First-principles data

barium strontium oxide BaSr2O3 (space group No. 71) by rigid-ion Morse (force field) (remark: without LO-TO splitting) -> highest Γ-point phonon frequency 410 cm^-1
chalcopyrite zinc tin phosphide, uniaxial [001] strain of +1.6%, laterally clamped by GGA-PBEsol -> calculated minimum direct energy gap 0.685 eV; vs lab value: unstrained ZnSnP2 (I-42d): band gap 1.68 eV
Mg3BeS2Se2 (space group R3m) by r²SCAN+D3(BJ) (remark: without LO-TO splitting) -> highest Γ-point phonon frequency 610 cm^-1
YRhAl5 intermetallic (space group No. 123) by r²SCAN -> room-temperature resistivity 11 μΩ cm
Rh3Co intermetallic (space group No. 221) by HISS -> calculated VBM–CBM gap 0.0 eV
Zn2Cd2Mg2Te5Se (space group No. 5) by GGA-PBEsol -> average electron effective mass 0.10 mₑ
Li5PO (space group No. 123) by MS0 -> harmonic average of the effective mass of holes over crystal directions 0.403 mₑ
InHBrI (space group No. 160) by rVV10 -> lowest zone-center optical phonon frequency (negative if imaginary) -369.2 cm^-1
scandium gallium aluminum nitride ScGa2AlN4 (space group No. 65) by GGA-PBEsol -> shear modulus (VRH average) 151.1 GPa, modulus of elasticity (Hill average) 372.0 GPa, Voigt-Reuss-Hill Poisson ratio ν_VRH 0.231, isotropic aggregate V_P 8.634 km s⁻¹, polycrystalline transverse sound velocity 5.109 km s⁻¹
Al4GaN2P3 (space group No. 119) by HSE -> calculated VBM–CBM gap 0.6 eV
calcium zirconium selenide Ca6ZrSe8 (space group No. 225), (001) biaxial strain, ε_∥ = -2.25%, ε_⊥ = 0 by r²SCAN -> E_strained − E_unstrained 11.10 meV/atom, average in-plane stress (σ_xx + σ_yy)/2 (tensile > 0) -3.087 GPa
Ca2AuGa intermetallic (space group No. 225) by vdW-DF3-opt1 -> DOS within ~0.2 eV of E_F 0.542 states/eV per atom, average Fermi velocity 7.582 10⁵ m/s
calcium magnesium selenide Ca2MgSe3 (space group No. 164) by SCAN -> average electron effective mass 0.43 mₑ
HgAcO6I (space group No. 149), (0001) biaxial strain, ε = +1.5% by DD-PBE0+SOC -> calculated VBM–CBM gap 3.7 eV
francium gold copper selenide FrAu2CuSe2 (space group No. 12), under uniaxial strain of -2% in the [010] direction by GGA-PBEsol -> calculated minimum direct energy gap 1.329 eV
In5N3As2 (space group No. 160) by PET-OMat-S (machine-learned potential) -> formation energy 0.1 eV per atom